Simulation summary

optB88-vdW predicts that zircon-type lutetium(III) phosphate [I4_1/amd, no. 141] has a formation energy per atom of -3.19 eV per atom. Experiment gives it a formation enthalpy of -1956 kJ/mol (powder, 298.15 K, oxide-melt solution calorimetry).
optB86b-vdW predicts that corundum-type Ti2O3 [R-3c] has a magnetization M of 0.00 μB/atom.
PBE gives zinc-blende ZnS [F-43m, no. 216] an atomic volume of 20.2 Å^3/atom. As measured, it has a volume of 19.84 Å³/atom (diffraction).
SCAN predicts that zinc-blende InP [F-43m] (remark: without LO-TO splitting) has a highest Γ-point phonon frequency of 299 cm^-1. Measurements on it find a highest zone-centre phonon of 302 cm⁻¹ (zinc blende, confocal micro-Raman).